First-principles data

compound & symmetry & system & method & remark & result & observed \\
\hline
Ga2Fe9Si & No. 139 & - & vdW-DF-cx & doubtful: it includes the strain energy of another functional's geometry & formation energy -0.2 eV/atom & - \\
Zn2Ca5O7 & No. 12 & - & HSEsol & - & theoretical band gap 4.6 eV & - \\
AlInO3 & No. 146 & - & HSEsol & - & theoretical band gap 4.0 eV & - \\
V4NbTa3O20 & No. 6 & - & r2SCAN meta-GGA & - & magnetic moment 0.0 μB/atom & - \\
WPtTe4 & P-6m2 & at 4 GPa & DFT (PBE) & - & density of states within about 0.2 eV of the Fermi level 0.369 states/eV per atom & - \\
SnSiC2 & No. 156 & - & DFT (PBEsol) & - & formation energy 0.4 eV/atom & - \\
CrNbSe4 & - & sheet & HSE06 hybrid DFT & doubtful: the run may have ended in a false, metastable or unconverged electronic or spin state & magnetic moment 0.5 μB/atom & - \\
WSnS3Se & P3m1 & - & SevenNet-l3i5 (machine-learned potential) & doubtful: it includes the strain energy of another functional's geometry & formation energy -0.3 eV/atom & - \\
WO3 & No. 63 & -3% strain applied along the [100] axis & revPBE & - & energy relative to the unstrained cell 6.069 meV/atom; uniaxial stress, positive in tension -4.457 GPa & - \\
CoPdSi2 & P4mm & - & PET-OMat-S (machine-learned potential) & - & bulk modulus 172 GPa & - \\
Mn6Fe3GeSi2 & No. 164 & - & DFT (PBEsol) & - & formation energy -0.2 eV/atom & - \\
ZnTe & F-43m & +1% biaxial strain in the (001) plane & GW (G₀W₀@PBE) & - & theoretical band gap 1.8 eV & unstrained ZnTe (F-43m): band gap 2.26 eV (bulk) \\
Sn3Ge2Si & No. 156 & - & DFT (PBE) & - & lattice constant a 4.360 Å; lattice constant c 10.67 Å; density 5.006 g/cm³; mean distance to the nearest neighbour 2.658 Å & - \\
cubic CaVO3 & Pm-3m & at 6 GPa & DFT-LDA & - & density of states within about 0.2 eV of the Fermi level 0.274 states/eV per atom & - \\
Mo2Se3Te & Imm2 & +3% biaxial strain in the (010) plane & HSE03 & - & theoretical smallest direct gap 0.763 eV & Mo2Se3Te (alloy, P63/mmc): optical gap 1.42 eV (1 layer, photoluminescence peak) \\
MoGeO4 & No. 65 & - & DFT (PBE) & - & density of states within about 0.4 eV of the Fermi level 0.319 states/eV per atom; largest spin moment on one atom 0.983 μB & - \\